We ran DFT (r2SCAN) on $\mathrm{Hf_{Nb}}$ in NbVO$_4$ (space group Pmma, orthorhombic) (on 1 of 4 sublattice sites) and found that its unit-cell edge length a is 3.916 Å, its cell parameter along the b axis is 6.226 Å, its c-axis length is 8.830 Å, its average of the 5 shortest interatomic distances from the doping site is 2.024 Å and its relative variation of the volume per atom is 0.295 %. When $\mathrm{N_{O}}$ in Hf$_6$O (space group C2/m, monoclinic) (on 1 of 4 sublattice sites) is calculated with DFT (r2SCAN), the unit-cell edge length a is 5.557 Å, the cell parameter along the b axis is 9.625 Å, the c-axis length is 5.104 Å, the average of the 6 shortest interatomic distances from the doping site is 2.240 Å and the relative variation of the volume per atom is 0.220 %. We ran DFT (r2SCAN) on W6AgRh17 (space group C2) and found that its unit-cell edge length a is 10.31 Å, its cell parameter along the b axis is 9.461 Å and its c-axis length is 7.015 Å. When TaCr$_3$Cu$_2$S$_8$ (space group R$\bar{3}$m, rhombohedral) is calculated with DFT (r2SCAN) (remark: not the ground state), the unit-cell edge length a is 7.086 Å and the c-axis length is 16.98 Å. We ran DFT (r2SCAN) on $\mathrm{Se_{As}}$ (site 5 of 6) in Ga$_4$PAs$_3$ (space group Pm, monoclinic) (on 1 of 12 sublattice sites) and found that its unit-cell edge length a is 6.890 Å, its cell parameter along the b axis is 3.989 Å, its c-axis length is 13.19 Å, its average of the 4 shortest interatomic distances from the doping site is 2.549 Å and its relative variation of the volume per atom is 1.000 %. When RuB (space group P-6m2) is calculated with DFT (r2SCAN), the unit-cell edge length a is 2.857 Å and the c-axis length is 2.844 Å. In experiments on it, a = 2.851, c = 2.855 Å (experimental value quoted from the source's ref. 10). When BaH$_2$SiP$_4$O$_{14}$ (space group P$\bar{1}$, triclinic) is calculated with hybrid DFT (HSE06), the unit-cell edge length a is 4.639 Å, the cell parameter along the b axis is 6.645 Å and the c-axis length is 9.181 Å. As measured, BaH2SiP4O14 (P-1) has a = 4.61, b = 6.595, c = 8.975 Å (on the paper's own axes). When $\mathrm{Ge_{Al}}$ (next to 8 Al and 4 Cu) in Al$_4$Cu (space group I4/mmm, tetragonal) (5% Ge substitution) is calculated with DFT (r2SCAN), the unit-cell edge length a is 2.804 Å, the c-axis length is 18.91 Å, the average of the 12 shortest interatomic distances from the doping site is 2.773 Å and the relative variation of the volume per atom is 0.662 %. We ran DFT (r2SCAN) on vanadium incorporated on the chromium sublattice in AlMn$_3$Cr$_2$ (space group P4/mmm, tetragonal) (on 1 of 8 sublattice sites) and found that its unit-cell edge length a is 2.816 Å, its c-axis length is 8.540 Å and its relative variation of the volume per atom is 0.607 %. When Fe substituting for Mg in wurtzite MgTe (space group P63mc) (1 in 24) is calculated with DFT (r2SCAN), the unit-cell edge length a is 4.567 Å, the c-axis length is 7.443 Å, the average of the 4 shortest interatomic distances from the doping site is 2.682 Å and the relative variation of the volume per atom is -0.597 %. When SnGa$_6$AgCa$_2$ (space group P$\bar{4}$m2, tetragonal) is calculated with DFT (PBEsol), the unit-cell edge length a is 4.322 Å and the c-axis length is 10.96 Å. We ran DFT (r2SCAN) on $\mathrm{Ni_{Al}}$ in AlTi$_3$C (space group R$\bar{3}$m, rhombohedral) (on 1 of 7 sublattice sites) and found that its unit-cell edge length a is 5.881 Å, its c-axis length is 7.195 Å, its average of the 12 shortest interatomic distances from the doping site is 2.899 Å and its relative variation of the volume per atom is -0.703 %. We ran hybrid DFT (HSE06) on Sc substituting for W in Ba2WO5 (space group Pnma) (1 in 4) and found that its unit-cell edge length a is 7.590 Å, its cell parameter along the b axis is 5.744 Å, its c-axis length is 11.50 Å, its average of the 6 shortest interatomic distances from the doping site is 2.061 Å and its relative variation of the volume per atom is 2.003 %. We ran DFT (r2SCAN) on $\mathrm{Rh_{Si}}$ in cubic perovskite SrSiO$_3$ (on 1 of 8 sublattice sites) and found that its unit-cell edge length a is 3.696 Å, its average of the 6 shortest interatomic distances from the doping site is 1.974 Å and its relative variation of the volume per atom is 3.158 %. We ran DFT (r2SCAN) on Ti$_7$HfN$_8$ (space group C2/m, monoclinic) and found that its unit-cell edge length a is 19.82 Å, its cell parameter along the b axis is 3.031 Å, its c-axis length is 5.244 Å and its lattice angle β of the conventional cell is 95.13 °. We ran DFT (r2SCAN) on $\mathrm{Li_{Cd}}$ in stannite CdCu$_2$GeSe$_4$ (on 1 of 4 sublattice sites) and found that its unit-cell edge length a is 5.740 Å, its c-axis length is 11.07 Å, its average of the 4 shortest interatomic distances from the doping site is 2.543 Å and its relative variation of the volume per atom is -1.298 %. When $\mathrm{As_{Zn}}$ (site 1 of 2) in Ta$_2$Zn$_3$O$_8$ (space group C2/c, monoclinic) (on 1 of 6 sublattice sites) is calculated with DFT (r2SCAN), the unit-cell edge length a is 9.058 Å, the cell parameter along the b axis is 8.573 Å, the c-axis length is 9.458 Å, the average of the 4 shortest interatomic distances from the doping site is 2.213 Å and the relative variation of the volume per atom is 4.647 %. We ran DFT (PBEsol) on V3Co7 (space group C2/m) and found that its unit-cell edge length a is 12.69 Å, its cell parameter along the b axis is 3.487 Å and its c-axis length is 4.922 Å. We ran DFT (r2SCAN) on Cu$_4$PtLa (space group F$\bar{4}$3m, cubic) and found that its unit-cell edge length a is 7.161 Å. When $\mathrm{S_{I}}$ in ScClI$_2$ (space group C2/m, monoclinic) (6.25% S substitution) is calculated with r2SCAN+D3(BJ), the unit-cell edge length a is 7.030 Å, the cell parameter along the b axis is 11.73 Å, the c-axis length is 7.097 Å, the average of the 2 shortest interatomic distances from the doping site is 2.401 Å and the relative variation of the volume per atom is -3.824 %. When Hg$_3$CdTe$_4$ (space group I$\bar{4}$2m, tetragonal) is calculated with DFT (r2SCAN), the unit-cell edge length a is 6.572 Å and the c-axis length is 13.15 Å. We ran DFT (r2SCAN) on $\mathrm{Cd_{Zn}}$ in Zn$_2$LaBaSi$_2$ (space group P$\bar{3}$m1, trigonal) (on 1 of 8 sublattice sites) and found that its unit-cell edge length a is 4.300 Å, its c-axis length is 9.360 Å, its average of the 3 shortest interatomic distances from the doping site is 2.575 Å and its relative variation of the volume per atom is 1.482 %. We ran DFT (r2SCAN) on $\mathrm{P_{S}}$ in HgCuAgGeS$_4$ (space group I$\bar{4}$, tetragonal) (on 1 of 16 sublattice sites) and found that its unit-cell edge length a is 5.622 Å, its c-axis length is 10.85 Å, its average of the 4 shortest interatomic distances from the doping site is 2.347 Å and its relative variation of the volume per atom is 0.013 %. When Zr4InC2S (space group P-6m2) is calculated with DFT (r2SCAN), the unit-cell edge length a is 3.396 Å and the c-axis length is 13.60 Å.